| Crystal | Symmetry | Case | Method | Remark | Result | experimental value |
|---|---|---|---|---|---|---|
| VPd5Si | P4/mmm | cell parameters taken from TiPd5Si | PBEsol | - | C13 138.7 GPa; C33 280.7 GPa; C44 82.18 GPa; largest local spin magnetic moment μ_spin 1.394 μB; Poisson's ratio (Hill) 0.316; polycrystalline longitudinal sound velocity 5.436 km/s | - |
| Ag3PS4 | Pmn21 | uniaxial strain ∥ [010]: -2.4% | r2SCAN | - | atomic volume 21.4 Å³/atom | unstrained Ag3PS4 (Pmn21): volume = 21.32 Å³/atom (diffraction) |
| BaHfAs2O8 | P-3m1 | - | HSE06 | - | calculated band gap 5.78 eV | - |
| MnCo2Al | P42/mmc | - | mBEEF | doubtful: the average over energy may be far from the value at the Fermi level itself, and can even change the other way | mean density of states in a window of roughly ±0.4 eV centred on E_F 0.669 states/eV per atom | - |
| In2SeS | P21/m | - | r²SCANh | - | calculated band gap 1.50 eV | - |
| Sr3Mg2Ag2As4 | P-3m1 | - | r2SCAN | - | bulk modulus B 55 GPa | - |
| ordered MnRu2Sb0.25As0.75 | Pm-3m | - | BEEF-vdW | - | net magnetic moment μ 1.00 Bohr magnetons per atom | - |
| ordered Mn3Si0.5Ge0.5C | I-42m | +3% biaxial strain in (001), no Poisson relaxation | HSE06 | doubtful: it relaxed to a cell whose proportions differ from the given one's by over 8% | calculated band gap 0.00 eV | - |
| C16H15 | P-1 | 1 GPa | rVV10 | doubtful: the cell isn't fully relaxed | calculated minimum direct energy gap 1.102 eV | - |
| Zr2FeZn3 | P63/mmc | - | r2SCAN | doubtful | lowest zone-centre optic mode frequency (negative when imaginary) -199.1 cm^-1 | - |
| Mg4BiSe2Cl | I4/mmm | - | SCAN+rVV10 | - | atomic volume 22.1 Å³/atom | - |
| Gd3Pt2In3 | P-62m | - | PBEsol | - | calculated band gap 0.00 eV | - |
| CoCu3 | P4/nmm | - | LDA | - | bulk modulus B 201 GPa | - |
| ordered CdAs0.75P1.25 | P1 | - | HSE06 | - | calculated band gap 1.98 eV | - |
| CrPd8 | I4/mmm | spins alternating (101) planes | PBEsol | doubtful | total energy with respect to the ferromagnetically initialized calculation -47.70 meV per Cr atom | - |
| Y3PdIn5 | P-62m | uniaxial strain ∥ [1-100]: -0.75% | HISS | - | calculated band gap 0.00 eV | - |
| B2 CuZn | - | - | PBEsol | - | mean density of states in a window of roughly ±0.2 eV centred on E_F 0.244 states/eV per atom; Fermi velocity averaged over the Fermi surface 12.94 10⁵ m/s | - |
| Mn4Si7 | P-4c2 | -1.6% uniaxial strain along [001] | HISS | - | effective mass of electrons 1.36 m_e | - |
| C2Cl4N3P | Cmcm | 1 GPa | r²SCAN+D3(BJ) | - | hole eff. mass (directional harmonic avg.) 1.627 m_e | - |
| ordered GaAs0.4Sb0.6 | R3m | -0.75% (0001) biaxial strain | vdW-DF | - | mean density of states in a window of roughly ±0.2 eV centred on E_F 0.044 states/eV per atom; E(ε) − E(0) 0.914 meV per atom; direction-averaged in-plane stress σ_ip (positive for tension) -0.710 GPa | - |
| WSn2S6 | R-3 | - | rVV10 | without LO-TO splitting | highest Γ-point phonon frequency 350 cm^-1 | - |
| Sc2GeO5 | C2/c | uniaxial strain ∥ [010]: +1% | r2SCAN | - | atomic volume 12.7 Å³/atom | unstrained Sc2GeO5 (C2/c): volume = 12.69 Å³/atom (diffraction) |
| AsTe | Fm-3m | uniaxial strain ∥ [001]: +1% | HISS+SOC | - | mean density of states in a window of roughly ±0.2 eV centred on E_F 0.449 states/eV per atom; Fermi velocity averaged over the Fermi surface 16.30 10⁵ m/s; E(ε) − E(0) 1.067 meV per atom; σ (uniaxial, tension positive) 1.509 GPa | - |
| Hf4C2AsSe | P-6m2 | - | PBEsol | - | mean density of states in a window of roughly ±0.2 eV centred on E_F 0.306 states/eV per atom | - |
| Au4Sn | I4/m | - | AM05 | - | calculated band gap 0.00 eV | - |
| C3H5NTe2 | P-1 | - | rev-vdW-DF2 | doubtful | effective mass of electrons 1.18 m_e | - |
| InB3P3As | Cm | -1% (001) biaxial strain | PBEsol | - | mean density of states in a window of roughly ±0.2 eV centred on E_F 0.085 states/eV per atom; E(ε) − E(0) 2.053 meV per atom; direction-averaged in-plane stress σ_ip (positive for tension) -2.030 GPa | - |
| CaAgGa6 | P4/mmm | 5 GPa | PBEsol | - | mean density of states in a window of roughly ±0.2 eV centred on E_F 0.265 states/eV per atom | - |
| Sc3Pd2GaSn3 | P-6 | - | r2SCAN | - | mean density of states in a window of roughly ±0.2 eV centred on E_F 0.484 states/eV per atom | - |
| Ta4Mo3 | I4/mmm | uniaxial strain ∥ [100]: -2% | PBEsol | - | atomic volume 16.4 Å³/atom | - |
| MoFeIr2 | P4/mmm | +2.4% uniaxial strain along [001] | r2SCAN | - | mean density of states in a window of roughly ±0.2 eV centred on E_F 0.636 states/eV per atom; Fermi velocity averaged over the Fermi surface 4.339 10⁵ m/s; E(ε) − E(0) 10.30 meV per atom; σ (uniaxial, tension positive) 10.08 GPa | - |
| SrAg6As2 | P4/mmm | 12 GPa | vdW-DF2 | - | mean density of states in a window of roughly ±0.2 eV centred on E_F 0.321 states/eV per atom | - |